Compound; Symmetry; Case; Theory; Compression modulus [GPa]; experiment
NbTiMo2; Cmmm; -; GGA-PBEsol; 210; -
Li; Im-3m; at 1 GPa; GGA-PBE; 17; Li (Im-3m) at ambient pressure: bulk modulus 11.1 GPa (polycrystal, 295 K, ultrasonic pulse-echo)
ZrNi2Al; Fm-3m; -; GGA-PBEsol; 166; -
half-Heusler TaRuSb; -; -; PET-OMAD-S (machine-learned potential); 192; -
TaNb3Ru4Sb4; P-43m; -; PET-OMAD-S (machine-learned potential); 172; -
zircon-type LuPO4; -; -; GGA-PBEsol; 157; bulk modulus 169.3 GPa (Hill average of elastic constants measured by Brillouin scattering)
chalcopyrite CuGaTe2; I-42d, no. 122; -; PET-OMAD-S (machine-learned potential); 53; bulk modulus 44 GPa (chalcopyrite)
TaTiRh6; Fm-3m; -; DFT-LDA; 293; -
cubic ordered Mg2Si0.75Ge0.25; Pm-3m, no. 221; -; DFT-LDA; 59; -
tetragonal LaSn2Pb; P4/mmm, no. 123; -; PET-OMAD-S (machine-learned potential); 54; -
carobbiite (KF); -; -; GGA-PBEsol; 34; bulk modulus 29.3 GPa (NaCl type, mean cation polyhedral modulus, equals crystal's by symmetry)
cubic ordered K0.25Na0.75F; Pm-3m, no. 221; -; GGA-PBEsol; 43; -
TiMo3; Cmmm; -; PET-OMAD-S (machine-learned potential); 210; -
L12 YAl3; -; -; PET-MAD-S 1.6 (machine-learned potential); 70; -
alpha-Ga2O3; -; P = 6 GPa; GGA-PBEsol; 245; Ga2O3 (R-3c) at ambient pressure: bulk modulus 220 GPa (powder, synchrotron X-ray diffraction in a diamond-anvil cell)
hexagonal ZrWC2; P-6m2, no. 187; -; PET-OMAD-S (machine-learned potential); 282; -